Simulation summary

r2SCAN gives ErCu₂Ge₂ (I4/mmm) a V/N of 16.4 Å^3/atom.
r2SCAN gives Cr₄OsGaC₂ (P6̄m2) a V/N of 11.0 Å^3/atom.
r²SCAN+rVV10 predicts that Zr₂GeSiTe₂ (P4̄m2) has a V/N of 22.6 Å^3/atom.
the study of doping limits (r²SCAN+rVV10, against HSE06's band edges) gives Mg5Te4Se (P3m1) an upper limit of the Fermi level under n-type doping, measured down from the CBM of -0.26 eV.
r2SCAN gives Sr₂Ag₆In (Cmcm) a V/N of 22.6 Å^3/atom.
r²SCAN+rVV10 gives NaNbSe₂ (P6₃/mmc) a V/N of 20.1 Å^3/atom. As measured, it has a volume of 20.10 Å³/atom (diffraction).
r²SCAN+rVV10 predicts that fergusonite YNbO4 (C2/c) has a net magnetization of 0.00 μB per atom.
r²SCAN (on a learned potential's structures, which DFT didn't relax again where its forces were small, with any size correction from that potential's own relaxations) gives PZT 50/50 (Pb₂ZrTiO₆) (P4mm) (ion: Cu, by: interstitial, directions: 1) an interstitial Cu migration barrier along the lowest-energy path of 0.91 eV.